## Ti₂Cu₃ (I4/mmm, #139), -0.5% isotropic strain within the (001) plane
GGA-PBEsol results
atomic volume: 13.3 Å^3/atom
observed: unstrained Ti2Cu3 (I4/mmm): volume 13.77 Å³/atom (diffraction)

## TaNb₂ (Cmmm, #65)
r²SCAN results
atomic volume: 18.0 Å^3/atom

## PtPd₂Al (P4/mmm, #123)
GGA-PBEsol results
Debye temperature from elastic constants: 338.9 K

## Hf2Ir2Co2InZn (P-4m2)
GGA-PBEsol results
electronic density of states near the Fermi level (within about 0.2 eV): 0.415 states/eV per atom
spin polarization near the Fermi level: -10.16 %
largest on-site spin moment: 0.620 μB